Q: What does PET-OMat-S (machine-learned potential) give for a substitutional Pt impurity at the Rh site in intermetallic TaRhCu₄ (F-43m) (sublattice concentration 1/4)?
A: The substitution energy E_sub is -0.44 eV.

Task: estimate the hybrid DFT (HSE06) result for the (11-20) surface of La4AuAg2Ga (R-3m) (7.9 Å film).
Answer: DOS within ~0.2 eV of EF 0.757 states/eV per atom

Task: estimate the DFT (LDA) result for Rb2PbSnF6 (R3).
Answer: calculated largest energy gap near the Fermi level 3.513 eV and calculated energy separation between the highest filled and lowest empty states 3.513 eV

Q: What does PET-OMat-S (machine-learned potential) give for a substitutional Sc impurity at the Cr site (12-fold site) in chromium carbide (Cr₂₃C₆) (Fm-3m) (sublattice concentration 1/23)?
A: The substitution energy E_sub is 0.63 eV.

Task: estimate the DFT (LDA) result for a 2D slab of cadmium diiodide (R-3m) (3 layers thick).
Answer: mh* (harmonic average over directions) 0.833 m_0

Task: estimate the DFT (r2SCAN) result for a sheet of WMoTe4 (Cmm2) (3 layers).
Answer: electron affinity (EA) 3.79 eV

Task: estimate the DFT (r2SCAN) result for a substitutional Pd impurity at the Ni site in nickel copper oxide (NiCu₂O₄) (Fddd) (sublattice concentration 1/4).
Answer: substitution energy E_sub 2.32 eV

Task: estimate the optB88-vdW result for intermetallic PdCu₂Sn₂ (P-6m2).
Answer: DOS within ~0.2 eV of EF 0.298 states/eV per atom

Task: estimate the DFT (PBEsol) result for a neutral Si vacancy in SiSn (Fmmm) (periodic cell with 32 atoms).
Answer: DOS within ~0.4 eV of EF 0.233 states/eV per atom

Task: estimate the DFT (r2SCAN) result for neutral antisite Ru on the Sc sublattice in intermetallic ScZrRu₂ (Fm-3m) (periodic cell with 32 atoms).
Answer: avg. 1NN radial relaxation around the defect (+ outward, − inward) -0.051 Å and max. displacement of host atoms 0.051 Å

Q: What does HSE06+D3(BJ) give for Hf₂S₂Se₄Ti (P-3m1) (remark: doubtful: the average over energy may be far from the value at the Fermi level itself, and can even change the other way)?
A: The DOS within ~0.4 eV of EF is 0.088 states/eV per atom.

Task: estimate the hybrid DFT (HSE06) result for GaInO₃ II.
Answer: unit cell dimension a 3.317 Å and lattice parameter c 12.04 Å
Experiment gives it a = 3.31, c = 12.039 Å (database record of J. Inorg. Nucl. Chem. 30).

Task: estimate the PBEsol+D3 result for the (11-20) surface plane of Al₃InP₂Sb₂ (R3m) (6.3-Å-thick slab) (remark: doubtful: it includes the strain energy of another functional's geometry).
Answer: surface energy σ 0.84 J m-2

Task: estimate the MACE-MPA-0 (machine-learned potential) result for a neutral Ga vacancy in intermetallic MnAu₂Ga (Fm-3m) (32-atom supercell, elemental reference states).
Answer: E_f 0.76 eV

Q: What does DFT (PBEsol) give for neutral antisite In on the La sublattice in intermetallic La₂Pt₃Zn₄In (P-4m2) (periodic cell with 30 atoms)?
A: The DOS within ~0.4 eV of EF is 0.500 states/eV per atom.

Task: estimate the DFT (PBEsol) result for palladium gold tin arsenide (Pd₄AuSnAs₂) (Immm).
Answer: DOS within ~0.4 eV of EF 0.466 states/eV per atom

Q: What does DD-RSH-CAM give for a substitutional Mn impurity at the Al site in sapphire (aluminum(III) oxide) (sublattice concentration 1/16) (remark: doubtful)?
A: The calculated largest energy gap near the Fermi level is 6.259 eV.
When undoped Al2O3 (α, R-3c) is measured, the band gap is 8.8 eV (300 K).

Q: What does DFT (r2SCAN) give for intermetallic Hf₂Pt₂GaBi (I-42d)?
A: The calculated bandgap energy is 0.95 eV.

Task: estimate the r²SCAN+SOC result for the (110) surface of Rh4PtGa5 (P4/mmm) (4.1 Å film) (remark: doubtful: it includes the strain energy of another functional's geometry).
Answer: surface energy σ 1.53 J m-2

Q: What does PET-OMat-S (machine-learned potential) give for intermetallic Ta₃Mo₂Fe (P4/mmm)?
A: The Hill shear modulus is 69.84 GPa, the polycrystalline Young's modulus (Hill) is 189.1 GPa, the C11 is 337.1 GPa, the C12 is 156.6 GPa, the C13 is 146.5 GPa and the C33 is 368.7 GPa.

Task: estimate the SevenNet-0 (machine-learned potential) result for barium niobium tin oxide (Ba₃NbSn₂O₉) (P-3m1) (remark: doubtful: the cell and its end members may not have kept one structure).
Answer: formation energy referenced to the Pm-3m phases of BaSnO₃ and BaNbO₃ -10.56 meV/atom

Q: What does hybrid DFT (HSE06) give for monoclinic Cu₂S₃Si (remark: doubtful: it includes the strain energy of another functional's geometry)?
A: The formation energy is -0.56 eV per atom.

Q: What does vdW-DF2 give for the (11-20) surface plane of intermetallic AgCu₄Al₃ (P3m1) (6.8-Å-thick slab)?
A: The E_vac − EF is 4.33 eV.

Task: estimate the hybrid DFT (HSE06) result for the (10-10) surface plane of intermetallic Sr₂NiCu (P6₃/mmc) (10.8-Å-thick slab).
Answer: calculated bandgap energy 0.00 eV